Calculations on NbWO4 (#65) with DFT (PBE) yield a density of states within about 0.2 eV of the Fermi level of 0.497 states/eV per atom.
With DFT (PBEsol), we obtain for ScNiO3 (#99) a density of states within about 0.2 eV of the Fermi level of 0.294 states/eV per atom.
Calculations on VHfTaSe6 (#156) ((0001) plane strained biaxially by +3%) with PBE+D3(BJ) yield a density of states within about 0.2 eV of the Fermi level of 0.478 states/eV per atom, a spin polarisation near the Fermi level of 41.69 %, a largest spin moment on one atom of 1.282 μB, an energy relative to the unstrained cell of 15.25 meV/atom and a mean in-plane stress, positive in tension of 3.720 GPa.
Calculations on zinc blende tantalum(IV) carbide with r2SCAN meta-GGA yield a density of states within about 0.2 eV of the Fermi level of 0.319 states/eV per atom and a mean Fermi velocity of 7.621 10⁵ m/s.
With DFT (PBEsol), we obtain for TiTaNbN3 (P3m1) (at 5 GPa) a density of states within about 0.2 eV of the Fermi level of 0.405 states/eV per atom.
With PBE+D3(BJ), we obtain for bismuth(I) iodide (BiI) (#225) a density of states within about 0.2 eV of the Fermi level of 0.818 states/eV per atom, a mean Fermi velocity of 10.53 10⁵ m/s and an energy relative to the C2/m structure of 530.1 meV/atom.
Measurements on unstrained CoNi3 (Fm-3m) find an ordered moment of 1.9 μB (for Co, neutron diffraction). Calculations on CoNi3 (#139) (+2% strain applied along the [001] axis) with WC yield a density of states within about 0.2 eV of the Fermi level of 1.266 states/eV per atom, a mean Fermi velocity of 2.647 10⁵ m/s, a spin polarisation near the Fermi level of -74.48 % and a largest spin moment on one atom of 1.684 μB.
With DFT-LDA, we obtain for L10 MnGa (#123) a density of states within about 0.2 eV of the Fermi level of 0.468 states/eV per atom, a mean Fermi velocity of 5.158 10⁵ m/s, a spin polarisation near the Fermi level of -29.23 % and a largest spin moment on one atom of 2.661 μB.
With DFT (PBEsol), we obtain for Cu2MnSiTe4 (I-42m) (at 4 GPa) a density of states within about 0.2 eV of the Fermi level of 0.193 states/eV per atom, a spin polarisation near the Fermi level of -0.80 % and a largest spin moment on one atom of 3.906 μB.
With r2SCAN meta-GGA, we obtain for nickeline (NiAs) (P63/mmc) (at 5 GPa) a density of states within about 0.2 eV of the Fermi level of 0.496 states/eV per atom and a mean Fermi velocity of 5.880 10⁵ m/s.
With revPBE, we obtain for Ag3Cu3Sn2 (#25) (+3% shear deformation between [010] and [001]) a density of states within about 0.2 eV of the Fermi level of 0.281 states/eV per atom.
With optB88-vdW, we obtain for PbSn (#123) (remark: doubtful) a density of states within about 0.2 eV of the Fermi level of 0.665 states/eV per atom and a mean Fermi velocity of 11.17 10⁵ m/s.
Calculations on Sr2TiNbO6 (#123) (+1.2% strain applied along the [001] axis) with DFT (PBEsol) yield a density of states within about 0.2 eV of the Fermi level of 0.191 states/eV per atom, an energy relative to the unstrained cell of 1.635 meV/atom and a uniaxial stress, positive in tension of 3.596 GPa.
Calculations on Ta2Ag (#140) with MS2 yield a density of states within about 0.2 eV of the Fermi level of 0.773 states/eV per atom.
With DFT (PBEsol), we obtain for MoWO5 (I4mm) a density of states within about 0.2 eV of the Fermi level of 0.406 states/eV per atom.
Calculations on TaN (P63/mmc) with DFT (PBEsol) yield a density of states within about 0.2 eV of the Fermi level of 0.169 states/eV per atom and a mean Fermi velocity of 4.399 10⁵ m/s.
With r2SCAN meta-GGA, we obtain for LiLaBi2 (#129) (remark: doubtful) a density of states within about 0.2 eV of the Fermi level of 0.202 states/eV per atom.
Calculations on WReO6 (P4/mmm) with DFT (PBEsol) yield a density of states within about 0.2 eV of the Fermi level of 0.169 states/eV per atom.
When La2NiO4 (P42/ncm) is measured, the ordered moment is 1.7 μB (for Ni, roughly). With optB86b-vdW, we obtain for La2NiO4 (I4/mmm) a density of states within about 0.2 eV of the Fermi level of 0.424 states/eV per atom, a spin polarisation near the Fermi level of -62.05 % and a largest spin moment on one atom of 0.583 μB.
With PBE+D3(BJ), we obtain for Ga2NSb (#115) (remark: doubtful) a density of states within about 0.2 eV of the Fermi level of 0.339 states/eV per atom.
Calculations on C15 ZrZn2 (Fd-3m) (-1% uniaxial strain along [001]) with DFT (PBEsol) yield a density of states within about 0.2 eV of the Fermi level of 1.223 states/eV per atom and an energy relative to the unstrained cell of 1.045 meV/atom.
When CuBr2 (C2/m) is measured, the ordered moment is 0.39 μB (for Cu, 1.8 K, neutron powder diffraction). With vdW-DF, we obtain for CuBr2 (P-3m1) a density of states within about 0.2 eV of the Fermi level of 1.221 states/eV per atom, a mean Fermi velocity of 1.544 10⁵ m/s, a spin polarisation near the Fermi level of -81.28 % and a largest spin moment on one atom of 0.396 μB.
Calculations on hexagonal vanadium disilicide with DFT (PBEsol) yield a density of states within about 0.2 eV of the Fermi level of 0.586 states/eV per atom.
With rev-vdW-DF2, we obtain for SbBN2 (#59) (pressure: 1.5 GPa) a density of states within about 0.2 eV of the Fermi level of 0.270 states/eV per atom.